Crystal & Symmetry & System & Method & Remark & Result & lab value \\
\hline
C$_3$H$_5$N$_3$O$_8$ & No. 36 & 8 GPa & r²SCAN+D3(BJ) & without LO-TO splitting & maximum zone-center phonon frequency (no LO-TO splitting) 3283 1/cm & - \\
GaFeMnTi & No. 215 & - & DFT (PBEsol) & - & cell volume per atom 12.2 Å3/atom & - \\
Zr$_6$GeBi$_2$ & No. 190 & - & DFT (PBEsol) & - & calculated E$_{gap}$ 0.00 eV & - \\
CrPd3 & I4/mmm & at 5 GPa & DFT (r2SCAN) & - & electronic DOS in a window of about ±0.2 eV centered on the Fermi energy 1.195 states/eV per atom; electron spin polarization in an energy window around E$_F$ 67.62 %; largest local magnetic moment (spin contribution) 3.463 μ_B & - \\
Si2Te5 & C2/m & - & DFT (r2SCAN) & - & electronic DOS in a window of about ±0.2 eV centered on the Fermi energy 0.222 states/eV per atom & - \\
delafossite CuAlO2 & R-3m & -1% uniaxial strain along [0001] & hybrid DFT (HSE06) & - & cell volume per atom 9.9 Å3/atom & unstrained CuAlO2 (R-3m): volume = 10.04 Å³/atom (diffraction) \\
MnRuRhGa & R3m & at 3 GPa & DFT (PBEsol) & - & relative volume change -1.254 % & - \\
C$_8$H$_2$Cl$_4$O$_4$ & No. 12 & 6 GPa & evGW0@r²SCAN & - & calculated E$_{gap}$ 5.44 eV & - \\
karrooite (MgTi2O5) & Cmcm & +1.8% shear strain between [010] and [100] & DFT (r2SCAN) & - & calculated minimum vertical band gap 3.302 eV & unstrained MgTi2O5 (pseudobrookite, Cmcm): band gap = 3.4 eV \\
Zn$_2$Pt$_2$La & No. 139 & - & DFT (r2SCAN) & - & compression modulus 116 GPa & - \\
Cl (elemental chlorine) & No. 64 & 6 GPa & HSE06+D3 & - & cell volume per atom 21.2 Å3/atom & Cl (Cmce) at ambient pressure: volume = 28.35 Å³/atom (100 K, diffraction) \\
In2NP & R3m & at 8 GPa & PBEsol+D3(BJ) & - & electronic DOS in a window of about ±0.2 eV centered on the Fermi energy 0.116 states/eV per atom & - \\
Pd$_5$PtAs & No. 123 & +1.5% (001) biaxial strain, out-of-plane dimension fixed & DFT (r2SCAN) & - & electronic DOS in a window of about ±0.2 eV centered on the Fermi energy 0.641 states/eV per atom; strain energy per atom 8.255 meV atom⁻¹; average in-plane normal stress (+ tensile, − compressive) 5.409 GPa & - \\
Ba$_3$GeO & No. 62 & - & DFT (PBEsol) & - & cell volume per atom 29.8 Å3/atom & - \\
EuPd5 & F-43m & - & hybrid DFT (HSE06) & - & calculated E$_{gap}$ 0.00 eV & - \\
MgAgZn2Te4 & Ama2 & - & DFT (PBEsol) & - & Debye temperature (elastic) 158.1 K & - \\